Simulation summary

DFT (PBE) predicts that orthorhombic HAlO2 [#31] (at 10 GPa) (remark: without LO-TO splitting) has an ω_max(Γ) of 2099 cm^-1. When HAlO2 (boehmite, orthorhombic, Cmc21) at ambient pressure is measured, the highest zone-centre phonon is 3290 cm⁻¹ (powder, 300 K, FTIR).
rev-vdW-DF2 predicts that trigonal AlScN2 [#156] has a mean atomic volume of 12.4 Å³/atom.